Q: What does HSE give for RaIrCl6 in #15?
A: The largest absolute integrated magnetization in any Ir atomic sphere is 0.57 μ_B.

Q: What does r²SCAN+rVV10 give for C7H6ClFN2S in #2?
A: The atomic volume is 11.3 Å³/atom.
When C7H6ClFN2S (P-1) is measured, the volume is 11.74 Å³/atom (100 K, diffraction).